Calculated properties

Calculations on tetragonal NiRu₂W (space group P4/mmm) with MACE-MPA-0 (machine-learned potential) yield a lowest optical phonon at the zone centre (negative if imaginary) of 117.9 cm⁻¹. With PET-MAD-S 1.6 (machine-learned potential), we obtain for VNbWRu3 (space group P4mm) (+0.8% biaxial strain in the (001) plane) a volume of 14.9 Å³/atom. Calculations on La2AuCu (space group Pmc21) with DFT (r2SCAN) yield a density of states within about 0.2 eV of the Fermi level of 0.674 states/eV per atom. With DFT (r2SCAN), we obtain for orthorhombic Mg₃BeSeTe₃ (space group Amm2) (remark: without LO-TO splitting) a top optical phonon of 432 cm-1. Calculations on orthorhombic TaGe₂ (space group Pnma) (+1.5% uniaxial strain along [100]) with hybrid DFT (HSE06) yield a calculated band gap of 0.00 eV. When unstrained TaGe2 (C40, P6222) is measured, the band gap is 0 eV (a metal, no gap). With DFT (PBEsol), we obtain for cubic AuCs (space group Pm-3m) (at 4 GPa) a volume of 30.6 Å³/atom. Experiment gives AuCs (Pm-3m) at ambient pressure a volume of 38.60 Å³/atom (293 K, diffraction). Calculations on monoclinic C₁₄H₂₄Si₂ (space group C2/m) with r²SCAN+D3(BJ) (remark: doubtful: the cell isn't fully relaxed) yield an energy of formation of -0.15 eV/atom. Calculations on A15 PdV₃ (space group Pm-3n) with MEAM (force field) yield a volume of 14.3 Å³/atom. In experiments on it, the volume is 14.07 Å³/atom (diffraction). Calculations on trigonal HfZr₂S₂Se₄ (space group P3m1) (-0.75% biaxial strain in the (0001) plane) with rev-vdW-DF2 yield a median energy of the optical transitions of 2.356 eV, an energy relative to the unstrained cell of 1.311 meV/atom and a mean in-plane stress, positive in tension of -1.094 GPa. Calculations on tetragonal PdCo₄ (space group I4/mmm) (-0.75% biaxial strain in the (100) plane) with DFT (PBEsol) yield a net moment of 1.42 μB/atom. With DFT (r2SCAN), we obtain for Na3Ag3As2 (space group R-3m) an onset of strong absorption (10 per μm) of 1.436 eV, a reflectance at 589 nm of 38.69 %, a refractive index at 589 nm of 3.503, an extinction coefficient at 589 nm of 1.605, a refractive index at 193 nm of 1.052 and an extinction coefficient at 193 nm of 1.551. Calculations on trigonal K₂Fr₄ICl₅ (space group P-3m1) (at 6 GPa) with DFT (r2SCAN) yield a hole mass (harmonic mean over directions) of 1.044 m_e. Calculations on cubic Sn₃P₄ (space group P-43m) with DD-RSH-CAM yield a calculated smallest direct gap of 1.454 eV and a median energy of the optical transitions of 4.139 eV. Calculations on Rb2AgHoF6 (space group P4/mcc) with DFT (PBEsol) yield a volume of 18.6 Å³/atom. Calculations on C16H10O4S10 (space group P-1) (at 2 GPa) with r²SCAN+D3(BJ) yield a longest distance from C to its first shell of neighbours of 1.490 Å and a change in volume of -10.62 %. With HISS+SOC, we obtain for tetragonal In₂Cu₉Ge (space group P4/mmm) (+2% biaxial strain in the (110) plane, other dimensions held) a calculated band gap of 0.00 eV. With r²SCAN+SOC, we obtain for monoclinic Y₃CaLi₂S₆ (space group C2/m) a volume of 21.0 Å³/atom. With rev-vdW-DF2, we obtain for Y8Se3 (space group R-3m) a density of states within about 0.4 eV of the Fermi level of 1.059 states/eV per atom. Calculations on cubic NiSrBaSbO₆ (space group F-43m) (+1% biaxial strain in the (001) plane) with PET-MAD-S 1.6 (machine-learned potential) yield an energy relative to the unstrained cell of 1.764 meV/atom and a mean in-plane stress, positive in tension of 2.265 GPa. Calculations on monoclinic Hf₂VSeS₅ (space group Cm) (at 1 GPa) with TM yield a net moment of 0.11 μB/atom. Calculations on rhombohedral CoHfSi (space group R-3m) with DFT (r2SCAN) yield a volume of 16.0 Å³/atom. With DFT (PBEsol), we obtain for CaPb2Te3 (space group Immm) (on the lattice of CaSn2Te3) a hole mass (harmonic mean over directions) of 0.138 m_e, a shear modulus (Hill average) of 26.51 GPa, a Young's modulus (Hill average) of 68.12 GPa, a Poisson's ratio (Hill average) of 0.285 and a longitudinal speed of sound in a polycrystal of 3.458 km/s. Calculations on orthorhombic Sn₂Cu₃Co₃ (space group Amm2) with DFT (PBEsol) yield a lattice constant a of 4.226 Å, a lattice constant b of 5.339 Å, a lattice constant c of 9.153 Å, a density of 9.728 g/cm³ and a mean distance to the nearest neighbour of 2.537 Å. Calculations on rock-salt BaO (space group Fm-3m) (+3% shear strain between [001] and [110]) with rigid-ion Morse (force field) yield an energy relative to the unstrained cell of 1.001 meV/atom and a shear stress of 0.514 GPa.